{"formula": "In6GaAlN8", "sg": "P3m1", "case": "+1.2% biaxial strain in the (0001) plane", "xc": "r2SCAN meta-GGA", "calculated direct band gap [eV]": 0.670}
{"formula": "Rb2GeBr2I2", "sg": "I4/mmm", "case": "+1% biaxial strain in the (001) plane", "xc": "HSE06 hybrid DFT", "calculated direct band gap [eV]": 1.831, "directionally averaged hole effective mass (harmonic mean) [m_0]": 0.228, "strain energy [meV/atom]": 1.009, "mean in-plane stress (negative in compression) [GPa]": 0.384}
{"formula": "trigonal BeMg₇S₆Se₂", "sg": "P3m1, No. 156", "xc": "r2SCAN meta-GGA", "calculated direct band gap [eV]": 3.361}
{"formula": "monoclinic CaMgHg₂Zn₃S₇", "sg": "Cm, No. 8", "case": "1 GPa", "xc": "HSE06 hybrid DFT", "calculated direct band gap [eV]": 2.441}
{"formula": "orthorhombic C₆H₆O₇", "sg": "P2₁2₁2₁, No. 19", "case": "1.5 GPa", "xc": "HSE06+D3(BJ)", "calculated direct band gap [eV]": 6.226, "directionally averaged hole effective mass (harmonic mean) [m_0]": 7.320}
{"formula": "monoclinic Ag₆AsPS₈", "sg": "Pm, No. 6", "case": "with the lattice vectors of Ag₆AsPSe₈", "xc": "evGW@r²SCAN", "calculated direct band gap [eV]": 1.946}
{"formula": "monoclinic Mg₄Zn₃CdSe₈", "sg": "C2, No. 5", "case": "+4.5% [001] uniaxial strain", "xc": "r²SCAN0", "calculated direct band gap [eV]": 3.693}
{"formula": "Al2BAs3", "sg": "Imm2", "case": "+0.75% shear strain between [001] and [100]", "xc": "HSE06 hybrid DFT", "calculated direct band gap [eV]": 1.750}
{"formula": "rhombohedral ordered Rb₀.₈K₀.₂H", "sg": "R3̄m, No. 166", "xc": "r2SCAN meta-GGA", "calculated direct band gap [eV]": 3.390}
{"formula": "tetragonal Pb₂LiCuS₂F₂", "sg": "P4̄m2, No. 115", "xc": "HSE06 hybrid DFT", "calculated direct band gap [eV]": 2.052}
{"formula": "monoclinic CsTaAs₂O₈", "sg": "C2/m, No. 12", "case": "+1% isotropic strain within the (010) plane", "xc": "LC-ωPBE", "calculated direct band gap [eV]": 10.87}
{"formula": "monoclinic C₂₄H₁₂", "sg": "P2₁/c, No. 14", "case": "2 GPa", "measured": "C24H12 (P21/c): optical gap 2.8 eV (film, 100 nm, electron energy-loss spectroscopy)", "xc": "TASK", "calculated direct band gap [eV]": 2.807}
{"formula": "triclinic C₁₄H₁₂N₂O₄", "sg": "P1̄, No. 2", "case": "-1.6% isotropic strain within the (001) plane", "xc": "rVV10", "remark": "doubtful: the cell isn't fully relaxed", "calculated direct band gap [eV]": 2.869}
{"formula": "tetragonal CdZnGeSe₄", "sg": "I4̄, No. 82", "case": "-3% isotropic strain within the (001) plane", "xc": "TPSS", "calculated direct band gap [eV]": 1.098}
{"formula": "orthorhombic Ga₄Al₃P₂As₅", "sg": "Imm2, No. 44", "xc": "HSE06 hybrid DFT", "calculated direct band gap [eV]": 2.082}
{"formula": "rhombohedral Mg₂Cd₅Te₇", "sg": "R3m, No. 160", "xc": "HSE12s", "calculated direct band gap [eV]": 1.902}